DFT results

Within PBEsol, Na7Co2O6 (C2/c) is found to have a ΔH$_f$ of -1.2 eV per atom. perovskite potassium copper fluoride (I4/mcm) was studied in PBEsol, where its ΔH$_f$ equals -2.1 eV per atom. Within HSE06+D3, stannite Cu2CdSnSe4 (I-42m) is found to have a ΔH$_f$ of -0.4 eV per atom. Measurements on Li2ZrO3 (C2/c) find a formation enthalpy of -1760.2 kJ/mol (298.15 K). monoclinic lithium zirconate (C2/c) was studied in r²SCAN, where its ΔH$_f$ equals -3.0 eV per atom. Within LDA, ErSi (Cmcm) is found to have a ΔH$_f$ of -0.9 eV per atom. Within PBE0, Sn$_4$As$_3$ (R$\bar{3}$m) is found to have a ΔH$_f$ of 0.0 eV per atom. Experimentally, Cu2ZnSnS4 (I-4) has a formation enthalpy of -468 kJ/mol (at 298 K, by reaction calorimetry from simple sulphides). CZTS (I$\bar{4}$) was studied in rev-vdW-DF2, where its ΔH$_f$ equals -0.5 eV per atom. Within optB86b-vdW, orthorhombic LaScO3 (Pnma) is found to have a ΔH$_f$ of -3.8 eV per atom. Measurements on MnTiO3 (R-3) find a formation enthalpy of -1359 kJ/mol, or -2.817 eV/atom (hexagonal, 298 K). Within optB88-vdW, pyrophanite (MnTiO3) (R-3) is found to have a ΔH$_f$ of -2.7 eV per atom. Within rev-vdW-DF2, Ba$_2$In$_2$Se$_5$ (Pbca) is found to have a ΔH$_f$ of -1.3 eV per atom. In experiments on BaTiO3 (P4mm), the formation enthalpy is -1659.8 kJ/mol (298 K). Within r²SCAN+rVV10, cubic BaTiO3 (Pm-3m) is found to have a ΔH$_f$ of -3.5 eV per atom. Experiment gives Nb5Si3 (I4/mcm) a formation enthalpy of -451.87 kJ/mol (298 K). Within PET-OMATPES (a learned potential that was trained on r²SCAN), at its own relaxed structure and not DFT's, pentaniobium trisilicide (I4/mcm) is found to have a ΔH$_f$ of -0.7 eV per atom. Cs$_5$P$_5$Se$_{12}$ (P$\bar{4}$) was studied in rVV10, where its ΔH$_f$ equals -0.6 eV per atom. EuPd$_2$Si$_2$ (I4/mmm) was studied in vdW-DF2, where its ΔH$_f$ equals -0.6 eV per atom. Within BLYP, europium(II) tungstate (I4$_1$/a) is found to have a ΔH$_f$ of -2.8 eV per atom. Experimentally, CdFe2O4 (Fd-3m) has a formation enthalpy of -1065 kJ/mol (298 K). cadmium ferrite (CdFe$_2$O$_4$) was studied in r²SCANh, where its ΔH$_f$ equals -1.6 eV per atom. Experiment gives TaAl3 (I4/mmm) a formation enthalpy of -95.3 kJ/mol, or -0.247 eV/atom (298 K, Knudsen effusion mass spectrometry). D022 tantalum trialuminide (I4/mmm) was studied in BEEF-vdW, where its ΔH$_f$ equals -0.3 eV per atom. Measurements on Nb3Pb (Pm-3n) find a formation enthalpy of -41.6 kJ/mol (high-temperature direct synthesis calorimetry). A15 Nb$_3$Pb was studied in r²SCAN+D3, where its ΔH$_f$ equals 0.0 eV per atom. In experiments on PdTe2 (P-3m1), the formation enthalpy is -75.75 kJ/mol (298.15 K, solution calorimetry). palladium ditelluride (P$\bar{3}$m1) was studied in HSE06, where its ΔH$_f$ equals -0.4 eV per atom. PbHfO3 (Pbam) was studied in revPBE+D3, where its ΔH$_f$ equals -2.5 eV per atom. tin selenohypodiphosphate (P2$_1$/c) was studied in revPBE (remark: it relaxed far from the starting structure), where its ΔH$_f$ equals -0.2 eV per atom. Experiment gives CdSnP2 (I-42d) a formation enthalpy of -89.8 kJ/mol. Within r²SCAN, cadmium tin phosphide chalcopyrite is found to have a ΔH$_f$ of -0.2 eV per atom. Experimentally, CaCO3 (R-3c) has a formation enthalpy of -1207 kJ/mol (marble (calcite), 298 K). calcite CaCO3 (R-3c) was studied in r²SCAN+D3, where its ΔH$_f$ equals -2.5 eV per atom. Experimentally, Zn4Si2O7(OH)2·H2O (Imm2) has a formation enthalpy of -3865 kJ/mol for Zn4Si2H4O10 (298.15 K, melt solution calorimetry). Within HSE06+D3, Zn4Si2O7(OH)2·H2O (Imm2) is found to have a ΔH$_f$ of -1.8 eV per atom. In the lab, Co2TiAl (Fm-3m) shows a formation enthalpy of -220 kJ/mol (powder, 298 K, high-temperature direct synthesis calorimetry). Within HSE06+D3, Heusler Co2TiAl (Fm-3m) is found to have a ΔH$_f$ of -0.7 eV per atom. Within vdW-DF3-opt2, Gd$_4$GaSbS$_9$ (Aea2) is found to have a ΔH$_f$ of -1.7 eV per atom. When MnI2 (P-3m1) is measured, the formation enthalpy is -59.3 kcal/mol, or -0.857 eV/atom (298 K). Within revPBE+D3, manganese(II) iodide (P$\bar{3}$m1) (remark: D3 may have made this false) is found to have a ΔH$_f$ of -0.6 eV per atom. Measurements on MgMoO4 (C2/m) find a formation enthalpy of -1400 kJ/mol (298 K, Kubaschewski's thermochemical tables). Within vdW-DF3-opt2, beta-magnesium molybdate (C2/m) is found to have a ΔH$_f$ of -2.5 eV per atom. K$_2$CuIn$_3$Se$_6$ (C2/c) was studied in HSE06, where its ΔH$_f$ equals -0.9 eV per atom. When Rb2O (Fm-3m) is measured, the formation enthalpy is -330 kJ/mol (antifluorite, 298 K). Within HSE06+D3, antifluorite rubidium oxide is found to have a ΔH$_f$ of -1.1 eV per atom. Na2ZnGe2S6 (Cc) was studied in revTPSS, where its ΔH$_f$ equals -0.7 eV per atom. Experiment gives CaWO4 (I41/a) a formation enthalpy of -1645.2 kJ/mol, or -2.8419 eV/atom (scheelite, 298.15 K). scheelite-type calcium tungstate was studied in optB86b-vdW, where its ΔH$_f$ equals -2.8 eV per atom.